Simulation summary

DFT-r2SCAN run on TlTaO₃ (space group Ima2, orthorhombic) finished: magnetic moment = 0.00 Bohr magnetons per atom
DFT-r2SCAN run on MnCoRhSb (space group F-43m) finished: magnetic moment = 1.50 Bohr magnetons per atom; vs expt.: MnCoRhSb (alloy, F-43m): saturation moment per atom = 1.375 μB (5 K, SQUID magnetometry)
DFT-r2SCAN run on LiYZrO₄ (space group Cmc2₁, orthorhombic) finished: magnetic moment = 0.00 Bohr magnetons per atom
DFT-r2SCAN run on CeMg8Ni (space group P4/m) finished: magnetic moment = 0.18 Bohr magnetons per atom
DFT-r2SCAN run on CsNiO (space group Cmcm) finished: magnetic moment = 0.00 Bohr magnetons per atom
DFT-PBE run on Li₂Po (space group Fm3̄m, cubic) finished: magnetic moment = 0.00 Bohr magnetons per atom
DFT-r2SCAN run on Fe₂CoRh (space group Fm3̄m, cubic) finished: magnetic moment = 2.31 Bohr magnetons per atom
r2SCAN+rVV10 run on PdI₂Br (space group Fddd, orthorhombic) finished: magnetic moment = 0.00 Bohr magnetons per atom